{"formula": "Hf3Co2In3", "sg": "P-62m", "xc": "MACE-MPA-0 (machine-learned potential)", "Voigt–Reuss–Hill shear modulus [GPa]": 57.06, "aggregate Young's modulus Y (VRH) [GPa]": 148.1, "single-crystal elastic constant C11 [GPa]": 200.0, "single-crystal elastic constant C12 [GPa]": 97.28, "single-crystal elastic constant C13 [GPa]": 83.09, "single-crystal elastic constant C33 [GPa]": 175.3}
{"formula": "tetragonal YZnSn₂", "sg": "P4/nmm, tetragonal", "xc": "PBEsol", "V/N [A^3/atom]": 22.4}
{"formula": "orthorhombic NbCuNi₆", "sg": "Cmmm, orthorhombic", "xc": "MN15-L", "N(E) within ~0.2 eV of EF [states/eV per atom]": 0.991}
{"formula": "YGaN2", "sg": "P2/m", "xc": "PBEsol", "formation enthalpy [eV per atom]": -0.87}
{"formula": "tetragonal MgLiCuSnS₄", "sg": "I-4, tetragonal", "case": "+3% isotropic strain within the (001) plane", "xc": "HSE06", "calculated Eg [eV]": 2.11}
{"formula": "trigonal SiGe", "sg": "P3m1, trigonal", "case": "external pressure of 3 GPa", "xc": "PET-OMAD-S (machine-learned potential)", "V/N [A^3/atom]": 20.5}
{"formula": "Pt2Cu5Ni", "sg": "I4/mmm", "case": "-2% biaxial strain in the (100) plane", "xc": "HSEsol", "remark": "doubtful: the average over energy may be far from the value at the Fermi level itself, and can even change the other way", "N(E) within ~0.2 eV of EF [states/eV per atom]": 0.345}
{"formula": "R-Nb2O5", "sg": "C2/m", "xc": "PBEsol", "V/N [A^3/atom]": 13.9, "experiment": "volume 14.64 Å³/atom (diffraction)"}
{"formula": "triclinic CaBO₃", "sg": "P1, triclinic", "xc": "PBEsol", "remark": "doubtful", "conduction-band effective mass [m0]": 3.28}
{"formula": "tetragonal RbNa₂BN₂", "sg": "I4/mmm, tetragonal", "xc": "MS1", "remark": "doubtful", "directionally averaged hole effective mass (harmonic mean) [m0]": 2.438}
{"formula": "HfZrCN", "sg": "Pmn21", "xc": "BEEF-vdW", "formation enthalpy [eV per atom]": -0.95}
{"formula": "1T-SiTe2", "sg": "P-3m1", "xc": "M06-SX", "average vF [10⁵ m/s]": 7.062}
{"formula": "tetragonal AgCuZnSiSe₄", "sg": "I-4, tetragonal", "case": "-1% isotropic strain within the (100) plane", "xc": "TASK", "calculated Eg [eV]": 1.37}
{"formula": "SnGe", "sg": "P3m1", "xc": "r2SCAN", "N(E) within ~0.2 eV of EF [states/eV per atom]": 0.122}
{"formula": "AlB2-type scandium diboride", "xc": "PBEsol", "bulk modulus B0 [GPa]": 201, "experiment": "bulk modulus 196 GPa (powder, high-pressure X-ray diffraction)"}
{"formula": "tetragonal SrCuBiF", "sg": "P4/nmm, tetragonal", "xc": "PBEsol", "bulk modulus B0 [GPa]": 53}
{"formula": "orthorhombic HZO", "sg": "Pmn2₁, orthorhombic", "case": "ε_[100] = -1.5%, uniaxial", "xc": "HSE06", "calculated minimum vertical band gap [eV]": 4.483}
{"formula": "tetragonal AgMn₂InTe₄", "sg": "I-42m, tetragonal", "case": "+1.5% (001) biaxial strain, out-of-plane dimension fixed", "xc": "mBJ", "total magnetic moment per atom [Bohr magnetons per atom]": 0.00}
{"formula": "orthorhombic strontium orthosilicate", "sg": "Fddd, orthorhombic", "xc": "HSE06", "bulk modulus B0 [GPa]": 90}
{"formula": "Sc7InN8", "sg": "Cmmm", "xc": "PET-OMat-S (machine-learned potential)", "formation enthalpy [eV per atom]": -1.68}
{"formula": "Bi3S3O2", "sg": "I4/mmm", "case": "+2.4% biaxial strain in the (001) plane, other dimensions held", "xc": "LDA", "calculated Eg [eV]": 0.27}
{"formula": "rhombohedral Cd₄ZnS₄Se", "sg": "R3m, rhombohedral", "case": "+3.6% isotropic strain within the (0001) plane", "xc": "PBEsol", "E_strained − E_unstrained [meV per atom]": 19.64, "avg. in-plane stress (+ = tension) [GPa]": 3.516}
{"formula": "rhombohedral Ba₂SrNb₂O₈", "sg": "R-3m, rhombohedral", "xc": "PBEsol", "remark": "without LO-TO splitting", "highest Γ-point phonon frequency [cm^-1]": 866}
{"formula": "tetragonal AgCu₂Ti", "sg": "I-4m2, tetragonal", "xc": "PBEsol", "formation enthalpy [eV per atom]": 0.04}